* AuAgSn4 (#12), As-for-Sn substitution, site fraction 1/16: PBEsol substitution energy 0.42 eV
* WRu6Al5 (#65), neutral W-on-Al antisite defect (site 3 of 3), supercell of 36 atoms: mBEEF density of states within about 0.4 eV of the Fermi level 0.384 states/eV per atom
* CsSnBi (P63mc), (10-10) surface, 7.9 Å film: optB86b-vdW (remark: doubtful: it includes the strain energy of another functional's geometry) surface energy 0.49 J/m²
* GaO (Immm), (010) surface, 6.0 Å film: HSE06 computed band gap 3.17 eV
* SnSe2 (R-3m): r2SCAN computed smallest direct gap 1.024 eV [experimental value: SnSe2 (P-3m1): smallest direct gap 1.62 eV (optical measurement)]
* In3Ga2Al2P7 (#160), neutral Ga vacancy (site 1 of 2), supercell of 42 atoms: r2SCAN mean outward shift of the defect site's first shell of neighbours -0.653 Å, largest shift of a host atom 2.208 Å
* Cr23C6 (#225): LDA density of states within about 0.4 eV of the Fermi level 0.820 states/eV per atom
* YPdAuAg (#119): MS1 density of states within about 0.2 eV of the Fermi level 0.473 states/eV per atom, mean Fermi velocity 4.897 10⁵ m/s
* TaMn4Rh (F-43m): LDA (remark: doubtful: the average over energy may be far from the value at the Fermi level itself, and can even change the other way) density of states within about 0.4 eV of the Fermi level 1.370 states/eV per atom
* InGa2As2Sb (I-4m2), (100) surface, 6.3 Å film: optPBE-vdW ionization potential 4.82 eV
* NiCuSn6 (#148): SevenNet-0 (machine-learned potential) volume 23.5 Å³ per atom
* Sn2ZnO3 (Pmmn), sheet, 1 layer: SOGGA ionization potential 5.22 eV
* Au2Ag3, slab model of the (0001) surface, approximately 12 Å thick, {111} in cubic notation, with palladium replacing the outermost silver: LDA+SOC computed band gap 0.00 eV
* Si8C7Ge (#25), neutral Si vacancy (site 4 of 6), 32-atom cell, μ_i = μ_i(pure element): HSE06 (remark: doubtful: it includes the strain energy of another functional's geometry) defect formation energy 6.63 eV
* MgNd2TiO6 (P21/c): MS0 net moment 0.60 μB per atom
* Ba3Pd4Zn4 (#121), In-for-Zn substitution, site fraction 1/12: r2SCAN lattice constant a 8.044 Å, lattice constant c 8.044 Å, mean distance from the doped site to its 4 nearest neighbours 2.733 Å, change in volume per atom 1.287 %